Simulation summary

When CaNpNi<sub>8</sub>B<sub>2</sub> in P6/mmm, No. 191 is calculated with r2SCAN, the cell volume per atom is 12.1 Å3/atom.

We ran PBE on SbAs in Fm-3m, No. 225 and found that its cell volume per atom is 25.0 Å3/atom. Experimentally, SbAs (R-3m) has a volume of 25.35 Å³/atom (diffraction).

We ran r2SCAN on KLiCa2F6 in Pmc21 and found that its cell volume per atom is 16.7 Å3/atom.

We ran PBE on Li<sub>4</sub>VO<sub>4</sub>F in Cc, No. 9 and found that its cell volume per atom is 10.8 Å3/atom.